Simulation summary

In experiments on LaFeO3 (orthorhombic perovskite, Pnma) at ambient pressure, the ordered moment is 3.9 μB (for Fe). With WC, we obtain for lanthanum iron oxide [R$\bar{3}$c] (P = 4 GPa) a density of states within about 0.2 eV of the Fermi level of 0.545 states/eV per atom, a spin polarisation near the Fermi level of -65.63 % and a largest spin moment on one atom of 2.395 μB.
With PBE, we obtain for a two-dimensional crystal of indium(II) telluride a lowest optical phonon at the zone centre (negative if imaginary) of 28.94 cm⁻¹.
With MACE-MPA-0 (machine-learned potential), we obtain for Ca2Zn3O5 [R3m] a formation energy of -2.03 eV/atom.
Calculations on Li$_{2}$PbTa$_{2}$O$_{7}$ [I4/mmm] with PBE yield a theoretical smallest direct gap of 2.967 eV.
With LDA, we obtain for hexagonal YFO [P6$_{3}$/mmc] ((0001) in-plane biaxial strain of +4.5%) (remark: not the ground state; doubtful) an energy relative to the unstrained cell of 15.12 meV/atom and a mean in-plane stress, positive in tension of 5.267 GPa.
With HSE06@PBE, we obtain for ordered GaSe$_{0.5}$S$_{0.5}$ [P$\bar{6}$m2] a theoretical band gap of 1.76 eV.
With LDA, we obtain for MgCd$_{2}$Zn$_{3}$Se$_{6}$ [P31m] (under uniaxial strain of +2.4% in the [1$\bar{1}$00] direction, other dimensions fixed) a mean distance to the nearest neighbour of 2.468 Å, a shortest distance from Cd to its first shell of neighbours of 2.582 Å and a longest distance from Cd to its first shell of neighbours of 2.612 Å.
Calculations on K$_{2}$Na$_{2}$OCl$_{2}$ [I4/mmm] with PBE+D3(BJ) yield a theoretical smallest direct gap of 1.202 eV.
Calculations on ScNi$_{2}$ [Fd$\bar{3}$m] with PET-OMat-S (machine-learned potential) yield a longitudinal speed of sound in a polycrystal of 5.905 km/s, a transverse speed of sound in a polycrystal of 3.139 km/s and an elastic Debye temperature of 437.0 K.
Calculations on ordered In$_{0.5}$Ga$_{0.5}$As$_{0.5}$Sb$_{0.5}$ [R3m] with PET-OMAD-S (machine-learned potential) yield an elastic constant C44 of 21.40 GPa, a Poisson's ratio (Hill average) of 0.287, a Vickers hardness (empirical estimate) of 3.796 GPa, a longitudinal speed of sound in a polycrystal of 3.882 km/s, a transverse speed of sound in a polycrystal of 2.123 km/s and an elastic Debye temperature of 231.1 K.
Calculations on Ni$_{3}$Sn$_{2}$Bi$_{2}$ [Cm] (under uniaxial strain of +1% in the [100] direction) with optB86b-vdW yield a theoretical band gap of 0.00 eV.
Calculations on CdAl$_{2}$SnO$_{6}$ [P$\bar{6}$m2] with LDA yield a formation energy of -1.95 eV/atom.